Computed values

| compound | symmetry | system | measured | method | remark | result |
|---|---|---|---|---|---|---|
| Hg4SSe3 | P3m1 | P substituting for S, 1 in 4 | - | r2SCAN meta-GGA | - | a-axis length 4.311 angstrom; c lattice constant 14.26 angstrom; average distance from the dopant site to its 4 nearest neighbors 2.463 angstrom; relative variation of the volume per atom -0.482 % |
| KAgInCl₆ | C2 | - | - | PET-OMAD-S (machine-learned potential) | - | lowest q = 0 optical phonon frequency ν_opt (minus sign if imaginary) 40.76 1/cm |
| Ti₄NbGa₃ | I4/mmm | - | - | r2SCAN meta-GGA | - | density of states within about 0.2 eV of the Fermi energy 0.440 states/eV per atom |
| In₂GaSb₃ | P2₁ | neutral Sb_Ga defect, 24-atom cell, μi = μi(pure element) | - | r2SCAN+D3(BJ) | doubtful: it includes the strain energy of another functional's geometry | defect formation energy 1.66 eV |
| SrPtIn | Pnma | - | - | r2SCAN meta-GGA | - | ΔEf -0.88 eV per atom |
| TaNb2Mo7W | Cm | - | - | HSE06 hybrid DFT | doubtful: it includes the strain energy of another functional's geometry | ΔEf -0.10 eV per atom |
| SrHN | Cmcm | (010) surface, film thickness 12.6 Å | - | SCAN | doubtful: it includes the strain energy of another functional's geometry | E_surf 0.65 J/m2 |
| In₂BiSe₄ | Imma | Sb_Se defect (next to 1 Bi and 3 In), 1 in every 16 substituted | - | r2SCAN meta-GGA | - | density of states within about 0.4 eV of the Fermi energy 0.211 states/eV per atom |
| Sr₂ZnNAs | P2₁/m | (100) surface, film thickness 19.5 Å | - | HSE12s | - | calculated direct band gap 1.086 eV |
| AgZn₂GaS₄ | I4̄2m | - | - | HLE16 | - | me* 0.29 m_e |
| Sc₅Sb₄S | I4/mmm | (110) surface, film thickness 5.7 Å | - | r2SCAN+SOC | - | density of states within about 0.2 eV of the Fermi energy 0.410 states/eV per atom |
| CmCl₃ | P6₃/m | (0001) surface, film thickness 6.2 Å | - | HSE06 hybrid DFT | doubtful: it includes the strain energy of another functional's geometry | E_surf 0.36 J/m2 |
| wurtz-stannite Ag₂CdSiS₄ | - | Hg_Cd defect, 1 in every 4 substituted | undoped Ag2CdSiS4 (Pmn21): band gap 2.56 eV (powder, diffuse reflectance) | DFT (PBEsol) | - | calculated largest energy gap near the Fermi level 0.881 eV; calculated E_LUMO − E_HOMO 0.881 eV |
| Mn₃Al₂B₂ | Cmmm | (100) surface, film thickness 5.7 Å | - | mTASK | - | density of states within about 0.2 eV of the Fermi energy 0.339 states/eV per atom; spin polarisation of the electronic states near the Fermi level -11.56 % |
| Mg2Zn3S5 | Imm2 | F substituting for S (next to 3 Mg and 1 Zn), 1 in 15 | - | HSE06 hybrid DFT | - | calculated largest energy gap near the Fermi level 1.670 eV; calculated E_LUMO − E_HOMO 0.623 eV; total spin magnetic moment of the cell 1 μB; highest spin magnetic moment among all atomic sites 0.157 μB |
| YScAs | P4/nmm | (100) surface, 6.1 Å film | - | DFT (PBEsol) | - | electron work function 3.42 eV |
| Y2CuAs2 | P63/mmc | Lu substituting for Y, 1 in 12 | - | DFT (PBEsol) | - | density of states within about 0.4 eV of the Fermi energy 0.309 states/eV per atom |
| BaScAuS₃ | P2₁/m | (010) surface, film thickness 9.8 Å | - | HSE06 hybrid DFT | - | conduction band minimum below the vacuum level 3.47 eV |
| La₆Au₃CdCu₁₁Sn₉ | C222 | - | - | r2SCAN+SOC | - | density of states within about 0.4 eV of the Fermi energy 0.412 states/eV per atom |
| Ga2Ti2O7 | P21/c | Al substituting for Ga, 1 in 8 | - | HSE06 hybrid DFT | - | substitutional energy -2.86 eV |
| SrCaMgAsSb | Cmc21 | (100) surface, 6.7 Å film | - | PET-MAD-S 1.6 (machine-learned potential) | - | E_surf 0.91 J/m2 |
| MgCdZn4Te6 | Pmm2 | - | - | CAM-B3LYP | - | calculated largest energy gap near the Fermi level 4.963 eV; calculated E_LUMO − E_HOMO 4.963 eV |
| TaCoCuAl | F4̄3m | - | - | EAM (force field) | - | elastic tensor component C11 112.1 GPa; elastic tensor component C12 119.1 GPa; elastic tensor component C44 58.84 GPa |
| LiBa₂CuP₂ | P6̄m2 | (112̄0) surface, film thickness 8.6 Å | - | SevenNet-l3i5 (machine-learned potential) | - | E_surf 0.59 J/m2 |
| Fe₄Co₈In₃Ga | Pm3̄m | - | - | r2SCAN meta-GGA | - | net magnetization 1.36 μB per atom |
| Mn₄VFeAl₂ | P4/mmm | - | - | DFT (PBEsol) | doubtful | net magnetization 0.63 μB per atom |
| CsHg | P1̄ | - | - | rev-vdW-DF2 | - | density of states within about 0.4 eV of the Fermi energy 0.726 states/eV per atom |
| Cr2ZnC | R-3m | (11-20) surface, 5.6 Å film | - | DFT (PBEsol) | - | electron work function 4.15 eV |
| InAlN₂ | Pmn2₁ | - | - | r2SCAN meta-GGA | - | a-axis length 3.290 angstrom; lattice parameter b 11.57 angstrom; c lattice constant 5.369 angstrom |
| Ag₂SnTe₃ | Cmc2₁ | (110) surface, film thickness 13.5 Å | - | HSE06 hybrid DFT | - | conduction band minimum below the vacuum level 4.23 eV |
| Pt₄PdAu | P4/mmm | (110) surface, film thickness 7.9 Å | - | vdW-DF2 | - | electron work function 5.90 eV |
| LaTl₂BiSe₄ | P2/m | neutral Se_Bi defect, 32-atom cell, μi = μi(pure element) | - | r2SCAN meta-GGA | - | defect formation energy 2.71 eV |